{"compound": "BiY2O2", "space_group": "No. 64", "method": "DFT (r2SCAN)", "volume per atom [Å^3/atom]": 20}
{"compound": "CuSrSF", "space_group": "No. 129", "experiment": "band gap 3.1 eV", "method": "hybrid DFT (HSE06)", "theoretical min. direct gap [eV]": 2.89}
{"compound": "Ge3SeS2", "space_group": "No. 62", "method": "r2SCAN+rVV10", "volume per atom [Å^3/atom]": 22}
{"compound": "Nb3Te2Br4", "space_group": "No. 2", "method": "r2SCAN+D4", "volume per atom [Å^3/atom]": 27}
{"compound": "Zn2MgO3", "space_group": "No. 71", "experiment": "Zn2MgO3 (alloy, P63mc): band gap 3.99 eV (film, optical transmission)", "method": "hybrid DFT (HSE06)", "theoretical energy band gap [eV]": 3.5}
{"compound": "VAuO4", "space_group": "No. 11", "method": "r2SCAN+rVV10", "theoretical density [g cm⁻³]": 6.15, "decomposition energy ΔEd (compound minus competing phases) [meV atom⁻¹]": 88, "E_coh per atom [eV atom⁻¹]": 4.80}
{"compound": "fluorite-type NiSi2", "method": "DFT (r2SCAN)", "G-modulus [GPa]": 58, "E-modulus [GPa]": 156}
{"compound": "AlSrBaSbO6", "space_group": "No. 216", "method": "DFT (r2SCAN)", "E_form [eV atom⁻¹]": -2.7}
{"compound": "SnCoTe", "space_group": "No. 61", "system": "(001) slab", "method": "the study of adsorption in HSE06 (starting from r2SCAN's structures)", "remark": "at this coverage", "HSE06 adsorption energy of COOH [eV]": -3.83}
{"compound": "MgAg2O4", "space_group": "No. 141", "method": "hybrid DFT (HSE06)", "theoretical energy band gap [eV]": 2.2}
{"compound": "Cu2Pt19Ir3Si12", "space_group": "No. 111", "method": "DFT (r2SCAN)", "E_form [eV atom⁻¹]": -0.7}
{"compound": "GaZn3S4Br", "space_group": "No. 82", "method": "r2SCAN+rVV10", "theoretical density [g cm⁻³]": 4.10, "decomposition energy ΔEd (compound minus competing phases) [meV atom⁻¹]": 19, "E_coh per atom [eV atom⁻¹]": 3.34}
{"compound": "Ni3S4", "space_group": "No. 227", "system": "(100) slab, slab: large", "method": "the study of adsorption in BEEF-vdW (on RPBE's structures)", "Bayesian error estimate σ for the adsorption energy of hydrogen (BEEF-vdW) [eV]": 0.08}
{"compound": "Ni5Si3", "space_group": "No. 55", "method": "DFT (r2SCAN)", "E_form [eV atom⁻¹]": -0.5}
{"compound": "antifluorite Rh2As", "system": "(210) slab", "method": "DFT (r2SCAN)", "work function φ [eV]": 4.8}
{"compound": "SiC2", "space_group": "Pna21", "method": "DFT (r2SCAN)", "volume per atom [Å^3/atom]": 9}
{"compound": "ordered Gd2In0.5Al1.5TaO8", "space_group": "No. 4", "method": "r2SCAN+rVV10", "theoretical density [g cm⁻³]": 7.62, "decomposition energy ΔEd (compound minus competing phases) [meV atom⁻¹]": 64, "E_coh per atom [eV atom⁻¹]": 6.96}
{"compound": "Mn3KSb4", "space_group": "No. 164", "system": "(0001) slab", "method": "DFT (r2SCAN)", "work function φ [eV]": 1.6}
{"compound": "La8Ga15SbO36", "space_group": "Cm", "method": "r2SCANh", "volume per atom [Å^3/atom]": 13}
{"compound": "GaCs6Sb3", "space_group": "No. 11", "method": "r2SCAN+rVV10", "magnetic moment per atom [μ_B/atom]": 0.0}
{"compound": "Cr2TiO8", "space_group": "P213", "method": "r2SCAN+rVV10", "G-modulus [GPa]": 28, "E-modulus [GPa]": 76}
{"compound": "TaTi2Si2", "space_group": "No. 127", "method": "DFT (r2SCAN)", "theoretical density [g cm⁻³]": 7.27, "decomposition energy ΔEd (compound minus competing phases) [meV atom⁻¹]": -6, "E_coh per atom [eV atom⁻¹]": 6.12, "D(EF) [per eV per atom]": 0.41}
{"compound": "high-pressure clinoenstatite (MgSiO3)", "experiment": "MgSiO3 (enstatite, Pbca): band gap 8.8 eV (300 K, normal-incidence specular reflectance); MgSiO3 (pyroxene): density 3.21 g/cm³ (298 K, magnesium end-member)", "method": "hybrid DFT (HSE06)", "theoretical min. direct gap [eV]": 6.81, "theoretical density [g cm⁻³]": 3.27, "decomposition energy ΔEd (compound minus competing phases) [meV atom⁻¹]": 17}
{"compound": "Ir3AsP", "space_group": "I4/mmm", "method": "DFT (r2SCAN)", "E_form [eV atom⁻¹]": -0.3}
{"compound": "Bi3Ir3O11", "space_group": "Pn-3", "system": "(111) surface", "method": "DFT (r2SCAN)", "specific surface energy [J m⁻²]": 1.3}
{"compound": "ZnMn6B6", "space_group": "No. 65", "method": "DFT-PBEsol", "bulk modulus B [GPa]": 255}
{"compound": "BN", "space_group": "R3m", "method": "r2SCAN+rVV10, without spin-orbit coupling, over all directions", "CBM effective mass [m0]": 0.51}
{"compound": "BaPtAs2", "space_group": "Cmcm", "method": "DFT (r2SCAN)", "E_form [eV atom⁻¹]": -1.0}
{"compound": "Ba9Ga8C48", "space_group": "P-6m2", "method": "r2SCAN+rVV10", "magnetic moment per atom [μ_B/atom]": 0.0}
{"compound": "Ga2Y2SrO7", "space_group": "No. 139", "method": "r2SCAN+rVV10", "bulk modulus B [GPa]": 165}
{"compound": "ordered Ge0.5Si0.5O2", "space_group": "No. 5", "method": "DFT (r2SCAN)", "volume per atom [Å^3/atom]": 13}
{"compound": "Ni5La2P5", "space_group": "No. 139", "method": "DFT (r2SCAN)", "E_form [eV atom⁻¹]": -0.9}